DFT results

We ran SevenNet-l3i5 (machine-learned potential) on orthorhombic CdGeAs2 (cadmium germanium diarsenide) (Pmn21) and found that its volume is 26.7 Å^3/atom.
When orthorhombic AgAuTe (silver gold telluride) (Cmcm) is calculated with PBE, the volume is 27.4 Å^3/atom.
We ran TPSS on W3MoS8 (P-6m2) (remark: doubtful: it includes the strain energy of another functional's geometry) and found that its formation energy per atom is -0.80 eV per atom.
When tetragonal YSc2InN4 (yttrium scandium indium nitride) (P4mm) (-0.75% (001) biaxial strain) is calculated with PBE, the calculated minimum direct energy gap is 0.394 eV.
We ran SevenNet-l3i5 (machine-learned potential) on Cs2AgPBr6 (P4/mmm) and found that its shear modulus (VRH average) is 11.97 GPa, its E_Hill is 30.51 GPa, its second-order elastic constant C11 is 58.13 GPa, its second-order elastic constant C12 is 16.74 GPa, its second-order elastic constant C13 is 9.89 GPa and its second-order elastic constant C33 is 28.10 GPa.
When monoclinic Li5SbO5 (C2/m) (uniaxial strain ε = +1.5% along [001]) is calculated with PBEsol, the longest Li bond length in the first coordination shell is 2.229 angstrom and the avg. transverse strain εT is -0.224 %.
We ran GFN1-xTB (tight binding) on InN (P63/mmc) and found that its bulk modulus B is 104 GPa. Measurements on InN (P63mc) find a bulk modulus of 126 GPa (powder).
When cubic Te (tellurium) (Pm-3m) is calculated with r²SCAN+D3(BJ), the density of states within about 0.4 eV of the Fermi energy is 0.537 states/eV per atom and the ΔE relative to P3121 is 66.77 meV per atom.